Simulation summary

Formula	Space group	System	Theory	Remark	Result	observed
cubic ordered Mg0.75Cd0.25O	Pm-3m, #221	+2% biaxial strain in the (001) plane, other dimensions held	BLYP	-	strain-induced change in total energy 7.922 meV atom⁻¹; average in-plane normal stress (+ tensile, − compressive) 5.375 GPa	-
tetragonal ordered Zr0.75Ti0.25N	P4/mmm, #123	+1.5% biaxial strain in the (001) plane	LDA	-	density of states N(E) averaged over approximately E_F ± 0.2 eV 0.383 states/eV per atom; strain-induced change in total energy 9.942 meV atom⁻¹; average in-plane normal stress (+ tensile, − compressive) 9.185 GPa	-
cubic dicopper oxide (Cu2O)	Pn-3m, #224	+1.5% shear strain between [001] and [110]	HSE06	-	calculated smallest direct gap 1.943 eV	unstrained Cu2O (Pn-3m): band gap = 2.17 eV (300 K, direct)
hexagonal Ti2MoAlC2	P63mc, #186	-	PET-OMat-S (machine-learned potential)	-	mean atomic volume 12.5 Å3/atom	-
triclinic LuAgV4O12	P-1, #2	+1% biaxial strain in the (001) plane	PBEsol	-	calculated electronic band gap 1.52 eV	-
rhombohedral LiHTa2O6	R3, #146	-	SevenNet-l3i5 (machine-learned potential)	without LO-TO splitting	highest phonon wavenumber at q = 0 (without LO–TO splitting) 1198 cm-1	-
ordered In0.5Ga0.5S	-	sheet, +1% uniaxial strain along a shortest lattice vector	PBE0@PBE	-	calculated smallest direct gap 3.402 eV	-
SnSiGe2	Pm	Pm order with 56% unlike pairs	GFN1-xTB (tight binding)	-	mean atomic volume 25.2 Å3/atom	-
orthorhombic Ba2ScTaO6	Pmm2, #25	+3% uniaxial strain along [100]	PBEsol	doubtful	electron effective mass 0.45 m0	-
orthorhombic In5Al2PAs6	Imm2, #44	-1.5% biaxial strain in the (001) plane, other dimensions held	PBEsol	-	electron effective mass 0.03 m0	-
orthorhombic perovskite barium titanium oxide	-	-	HSE03	-	calculated electronic band gap 3.51 eV	BaTiO3 (perovskite, P4mm): band gap = 3.3 eV (approximate)
monoclinic ordered Hf0.25Zr0.25Ti0.5O2	C2/m, #12	+0.5% biaxial strain in the (100) plane	LAK	-	direction-averaged hole mass m_h (harmonic mean) 1.970 m0	-
monoclinic ordered Cd0.8Zn0.2Te	Cm, #8	-1.5% biaxial strain in the (001) plane, other dimensions held	PBEsol	-	direction-averaged hole mass m_h (harmonic mean) 0.158 m0; strain-induced change in total energy 4.973 meV atom⁻¹; average in-plane normal stress (+ tensile, − compressive) -1.558 GPa	-
Ba3SrZr2Hf2O12	I4mm	-	HSE06	-	calculated smallest direct gap 4.931 eV	-
cubic ordered AlAs0.25Sb0.75	P-43m, #215	-	PBE+D3(BJ)	without LO-TO splitting	highest phonon wavenumber at q = 0 (without LO–TO splitting) 353 cm-1	-
ordered W0.5Mo0.5Se2	-	sheet, +1% biaxial strain in its plane	PBEsol	-	direction-averaged hole mass m_h (harmonic mean) 0.513 m0; strain-induced change in total energy 2.623 meV atom⁻¹; avg. in-plane σ_2D (tension > 0) 1.417 N/m	-
orthorhombic ScCo2Ge2	Pbcm, #57	-	PBE	-	highest spin moment of any atom 0.000 μ_B	-
hexagonal GeHfO4	P63mc, #186	-	r²SCAN+D3(BJ)	-	calculated electronic band gap 5.20 eV	-
rhombohedral InGaO3	R-3, #148	-0.8% biaxial strain in the (0001) plane	PBEsol	-	calculated electronic band gap 1.75 eV	unstrained InGaO3 (β-Ga2O3 type, C2/m): band gap = 3.3 eV (approximate)
trigonal Sn2GePb5	P3m1, #156	+1.5% uniaxial strain along [0001], other dimensions held	PET-OMat-S (machine-learned potential)	-	strain-induced change in total energy 1.456 meV atom⁻¹; applied uniaxial stress (σ > 0 for tension) 0.783 GPa	-
beta-Si3N4	P63/m	-	PET-OMAD-S (machine-learned potential)	-	mean atomic volume 10.5 Å3/atom	volume = 10.39 Å³/atom (200 K, diffraction)
hexagonal Sc2CuS3Se	P-6m2, #187	-1.5% uniaxial strain along [11-20]	LDA	-	magnetic moment per atom 0.05 μB/atom	-
SiGe	P63/mmc	-	PET-OMat-S (machine-learned potential)	-	Voigt–Reuss–Hill shear modulus 14.36 GPa; Young's modulus (Voigt–Reuss–Hill average) 39.83 GPa; total-energy difference E − E_Cm 372.5 meV atom⁻¹	-
ferroelectric orthorhombic hafnium dioxide	-	-	MACE-MPA-0+D3(BJ) (machine-learned potential)	-	mean atomic volume 11.1 Å3/atom	HfO2 (P21/c): volume = 11.53 Å³/atom (diffraction)
trigonal HfSi3C4	P3m1, #156	-	LAK	-	calculated smallest direct gap 1.818 eV	-
orthorhombic Ti3Zn	Pmm2, #25	-1.5% biaxial strain in the (001) plane	PET-OMat-S (machine-learned potential)	-	strain-induced change in total energy 3.418 meV atom⁻¹; average in-plane normal stress (+ tensile, − compressive) -1.993 GPa	-
Pt2AuAg	P2/m	-	PBE	-	mean atomic volume 16.5 Å3/atom	-
AlSb	F-43m	+3% uniaxial strain along [001]	PBEsol	-	strain-induced change in total energy 4.583 meV atom⁻¹; applied uniaxial stress (σ > 0 for tension) 1.716 GPa	-
HfTiVN3	I4mm	-1.2% biaxial strain in the (001) plane	MACE-MPA-0 (machine-learned potential)	-	strain-induced change in total energy 5.094 meV atom⁻¹; average in-plane normal stress (+ tensile, − compressive) -6.949 GPa	-
rhombohedral Y3AlO6	R3, #146	-0.8% biaxial strain in the (0001) plane	HSE06@PBE	-	calculated smallest direct gap 6.670 eV	-
GST-124 (GeSb2Te4)	-	sheet	r2SCAN	-	E_vac − E_VBM 5.01 eV	-
PtTe	-	sheet	r2SCAN	without LO-TO splitting	highest phonon wavenumber at q = 0 (without LO–TO splitting) 170 cm-1	-